DFT (PBEsol) gives the scandium gallium aluminum nitride ScGaAl2N4 in Cmmm a transverse acoustic velocity v_T in polycrystalline form of 5.594 km/s and a Debye temperature from elastic constants of 874.9 K.
HSE06 hybrid DFT gives PtFe2Ni intermetallic in R-3m an electronic DOS in a window of about ±0.2 eV centered on the Fermi energy of 0.667 states/eV per atom, a spin polarisation near the Fermi level of -62.86 % and a maximum local spin moment of 3.461 μB.
r²SCAN+D3(BJ) gives Ge7C in Amm2 a formation energy per atom of 0.33 eV per atom.
rVV10 gives CTe2 in Pa-3 (at 3 GPa) an average volume per atom of 29.4 Å³/atom.
r2SCAN meta-GGA gives In3BP3As in Amm2 a hole conductivity effective mass (directional harmonic mean) of 0.113 m0.
DFT (PBEsol) predicts that the cesium silver palladium oxide CsAgPdO2 in C2/m (using the CsKPdO2 cell parameters) has a mean nearest-neighbor separation of 2.288 Å.
MACE-MPA-0 (machine-learned potential) predicts that Ga4N2PAs in R3m (on the lattice of Al4N2PAs) has a lowest optical phonon frequency at Γ (imaginary shown as negative) of 46.50 cm^-1.
vdW-DF2 gives Sc4B2SbTe in P-6m2 (using the Sc4C2SbTe cell parameters) an electronic DOS in a window of about ±0.2 eV centered on the Fermi energy of 0.952 states/eV per atom.
r2SCAN meta-GGA predicts that the potassium silver fluoride KAgF2 in R-3m has an average volume per atom of 20.9 Å³/atom.
r2SCAN meta-GGA gives wurtzite zinc sulphide in P6_3mc (applied [1-100]–[0001] shear of +2.25%) a lowest optical phonon frequency at Γ (imaginary shown as negative) of 71.90 cm^-1.
HSE06 hybrid DFT gives RbCO3 in R-3c (under biaxial strain of -3.6% in the (11-20) plane, other dimensions fixed) a calculated energy gap of 0.00 eV.
HSE06 hybrid DFT predicts that WC-type ruthenium monoboride (under biaxial strain of +2% in the (10-10) plane, other dimensions fixed) has a calculated energy gap of 0.00 eV.
r2SCAN meta-GGA gives Na6S2Se in I4/mmm an average volume per atom of 23.9 Å³/atom.
HISS+SOC predicts that LaNb2Al4 intermetallic in I4/mmm has an electronic DOS in a window of about ±0.2 eV centered on the Fermi energy of 0.504 states/eV per atom.
HSE06 hybrid DFT predicts that zinc(II) oxide (ZnO) (-3% biaxial strain parallel to (10-10)) (remark: doubtful) has a strain energy per atom of 13.19 meV per atom.
DFT (PBEsol) gives GaAlNP in P-4m2 a C33 of 167.3 GPa, a C44 of 83.40 GPa, an isotropic Poisson ratio (VRH) of 0.280, a Vickers hardness predicted by an empirical model of 9.527 GPa, a v_L (polycrystal) of 7.268 km/s and a transverse acoustic velocity v_T in polycrystalline form of 4.021 km/s.
r2SCAN meta-GGA predicts that AlLaSn intermetallic in I4/mmm has a crystallographic density D_x of 5.873 g/cm³, a mean nearest-neighbor separation of 3.113 Å, a lattice parameter along the a axis of 4.554 Å, a unit-cell parameter c of 15.52 Å and a ⟨d⟩ from the Al site to its 12 NNs of 3.182 Å.
MACE-MPA-0 (machine-learned potential) predicts that Ti2V3Fe intermetallic in R-3m (remark: doubtful: it relaxed to a cell whose proportions differ from the given one's by over 8%) has a G_VRH of 56.03 GPa, an aggregate Young's modulus Y (VRH) of 149.6 GPa, a C11 of 213.3 GPa, a C12 of 106.1 GPa, a C13 of 125.9 GPa and a C33 of 218.5 GPa.
r2SCAN meta-GGA gives Al4N3P in Cm (+0.75% shear strain between [010] and [100]) a lowest optical phonon frequency at Γ (imaginary shown as negative) of 160.0 cm^-1.
r2SCAN meta-GGA gives ZnHfO3 in R3c (-0.75% uniaxial strain along [1-100]) a static ε_r of 27.2.
DFT-LDA predicts that zinc blende silicon carbide has a calculated energy gap of 1.30 eV. In the lab, SiC (F-43m) shows a band gap of 2.39 eV (3C).
r2SCAN meta-GGA gives Ag4Au2TaNbSe4S4 in Pmm2 a hole conductivity effective mass (directional harmonic mean) of 0.625 m0, an ω_max(Γ) of the simulation cell of 384.8 cm^-1 and an enthalpy of mixing ΔH_mix from the P-4m2 end members Ag4Au2TaNbS8 and Ag4Au2TaNbSe8 of -3.700 meV per atom.
r2SCAN meta-GGA predicts that the indium aluminum antimonide InAl5Sb6 in P3m1 has a formation energy per atom of -0.25 eV per atom.
MACE-MPA-0 (machine-learned potential) predicts that the indium gallium gold oxide In2GaAuO6 in P-1 has a G_VRH of 55.90 GPa, an aggregate Young's modulus Y (VRH) of 148.3 GPa, an isotropic Poisson ratio (VRH) of 0.326, a v_L (polycrystal) of 5.160 km/s, a transverse acoustic velocity v_T in polycrystalline form of 2.619 km/s and a Debye temperature from elastic constants of 381.0 K.
r2SCAN meta-GGA predicts that the cesium sodium indium oxide CsNaIn2O2 in Cm has an effective mass of electrons of 0.47 m0.
vdW-DF-C09 predicts that MgTaPt2 in P4/mmm has an average volume per atom of 15.7 Å³/atom.
r2SCAN meta-GGA predicts that ZnHgSe2 in Cm has a hole conductivity effective mass (directional harmonic mean) of 0.137 m0, an ω_max(Γ) of the simulation cell of 206.1 cm^-1 and an enthalpy of mixing ΔH_mix from the P63mc end members ZnSe and HgSe of 21.66 meV per atom.
r²SCAN+D3(BJ) gives ZnSiN2 in R3m (-0.5% biaxial strain in the (10-10) plane) a strain energy per atom of 0.671 meV per atom and an average of the two in-plane principal stresses (tension taken as positive) of -1.957 GPa.
HSE06 hybrid DFT predicts that PtN2 in Pa-3 (+1.5% uniaxial strain along [001]) has a calculated minimum direct band gap of 2.493 eV.
LDA (VWN) gives Heusler MnNi2Sb in Fm-3m a net magnetic moment μ of 0.97 Bohr magnetons per atom. Experiment gives MnNi2Sb (Fm-3m) a saturation moment per atom of 0.8175 μB (low-temperature magnetization).
DFT (PBEsol) predicts that Y2B3C in Imm2 has an electronic DOS in a window of about ±0.2 eV centered on the Fermi energy of 0.232 states/eV per atom.
DFT (PBEsol) predicts that vanadium monoboride (VB) in I4_1/amd has a formation energy per atom of -0.90 eV per atom. When VB (Cmcm) is measured, the formation enthalpy is -138.49 kJ/mol (298 K).